First-principles data

According to PBEsol, orthorhombic potassium metaniobate (relaxed from orthorhombic Amm2) has an average volume per atom of 13 Å3/atom. In the lab, it shows a volume of 12.94 Å³/atom (diffraction).
According to r2SCAN, Hf2P (P-62m) (+3% biaxial strain in the (0001) plane) has an average volume per atom of 18 Å3/atom.
According to PBEsol, Co3NiSi8 (Pmmm) has an average volume per atom of 13 Å3/atom.
At the PET-OMat-S (machine-learned potential) level, lead(II) zirconate (Amm2) ([010] axis strained uniaxially by +0.75%) shows an average volume per atom of 15 Å3/atom. In experiments on unstrained PbZrO3 (Amm2), the volume is 14.36 Å³/atom (diffraction).